## C13H9Cu2N3O4 (space group Pc)
r²SCAN+rVV10 results
volume: 10.1 Å³/atom

## HfZrNi (space group Fddd)
DFT (r2SCAN) results
volume: 18.0 Å³/atom

## Sr2P (space group Cmce)
r²SCAN+rVV10 results
volume: 42.5 Å³/atom

## Ba2IrN (space group I-42d)
r²SCAN+rVV10 results
volume: 30.0 Å³/atom

## Ba3SrPtBi2 (space group Immm)
r²SCAN+rVV10 results
volume: 42.0 Å³/atom

## Nb2RuPd (space group P4/mmm)
DFT (r2SCAN) results
volume: 15.9 Å³/atom

## AgBi2SbS6 (space group R3)
r²SCAN+rVV10 results
volume: 24.2 Å³/atom

## CsRuF5 (space group C2/c)
DFT (r2SCAN) results
volume: 18.1 Å³/atom

## TlCuCoCl5 (space group P1)
r²SCAN+U+rVV10 results
volume: 24.5 Å³/atom

## Mg(HSO4)2·H2O (space group P21/c)
r²SCAN+rVV10 results
volume: 9.8 Å³/atom
measured: volume = 10.22 Å³/atom (diffraction)

## BiNiAtO6 (space group P-31c)
r²SCAN+U results
volume: 13.5 Å³/atom

## Ca3C3S (space group P1)
DFT (r2SCAN) results
volume: 17.5 Å³/atom